Simulation summary

Q: What does SevenNet-0 (machine-learned potential) give for α-germanium(II) telluride (-1.5% biaxial strain in the (11-20) plane, other dimensions held)?
A: The lowest optical phonon at the zone centre (negative if imaginary) is 75.16 cm⁻¹.

Q: What does revPBE give for Ga8P5As3 (No. 6)?
A: The hole mass (harmonic mean over directions) is 0.152 m_e.

When Pt2Si (I4/mmm) at ambient pressure is measured, the density is 16.268 g/cm³ (X-ray).
Task: estimate the GGA-PBE result for diplatinum silicide (No. 194) (at 3 GPa).
Answer: lattice constant a 4.078 Å, density 15.51 g/cm³, mean distance to the nearest neighbour 2.510 Å and mean distance from the Pt site to its first shell of neighbours 2.812 Å

Q: What does HSE06@PBE give for HfSnO4 (P4/mmm)?
A: The calculated smallest direct gap is 2.529 eV.

Task: estimate the SCAN result for SbFeO2F2 (No. 15).
Answer: largest spin moment on one atom 4.144 μB

Q: What does GGA-PBEsol give for ScTaP2 (No. 194)?
A: The volume is 16.6 Å³ per atom.

Task: estimate the PET-OMat-S (machine-learned potential) result for DyFe2Si2 (No. 139).
Answer: volume 14.9 Å³ per atom

Q: What does GGA-PBEsol give for BaZrAl8 (No. 12) (+3.6% uniaxial strain along [010], other dimensions held)?
A: The density of states within about 0.2 eV of the Fermi level is 0.422 states/eV per atom and the uniaxial stress, positive in tension is 3.111 GPa.

Q: What does GGA-PBE give for triclinic CaGe2O5 (+3% uniaxial strain along [010], other dimensions held)?
A: The hole mass (harmonic mean over directions) is 2.954 m_e, the energy relative to the unstrained cell is 7.332 meV/atom and the uniaxial stress, positive in tension is 6.457 GPa.

Q: What does GFN1-xTB (tight binding) give for GeSi2N4 (No. 11) (-0.8% biaxial strain in the (001) plane)?
A: The hole mass (harmonic mean over directions) is 2.121 m_e, the energy relative to the unstrained cell is 1.459 meV/atom and the mean in-plane stress, positive in tension is -2.476 GPa.

In the lab, unstrained Zr3O (R-3c) shows a volume of 17.83 Å³/atom (diffraction).
Task: estimate the DFT-LDA result for Zr3O (No. 155) (-2% uniaxial strain along [11-20]).
Answer: volume 16.9 Å³ per atom

Task: estimate the GGA-PBEsol result for SnSi9 (No. 160).
Answer: density 2.898 g/cm³, mean distance to the nearest neighbour 2.369 Å, lattice constant a 3.913 Å, lattice constant c 48.16 Å and mean distance from the Sn site to its 4 nearest neighbours 2.520 Å

Q: What does rev-vdW-DF2 give for RuAsP (No. 31)?
A: The bulk modulus is 166 GPa.

When NiWO4 (wolframite, P2/c) is measured, the band gap is 2.97 eV.
Q: What does BLYP give for NiWO4 (P2/c) (spins alternating (100) planes)?
A: The calculated band gap is 1.08 eV.

Q: What does r2SCAN meta-GGA give for Ba3TaTi2O9 (No. 123)?
A: The lattice constant a is 4.034 Å, the lattice constant c is 12.16 Å, the density is 6.988 g/cm³, the mean distance to the nearest neighbour is 2.156 Å, the shortest distance from Ta to its first shell of neighbours is 1.991 Å and the longest distance from Ta to its first shell of neighbours is 2.017 Å.

Q: What does GGA-PBEsol give for AgAl3 (Cmmm) (-0.8% uniaxial strain along [010])?
A: The density of states within about 0.2 eV of the Fermi level is 0.351 states/eV per atom.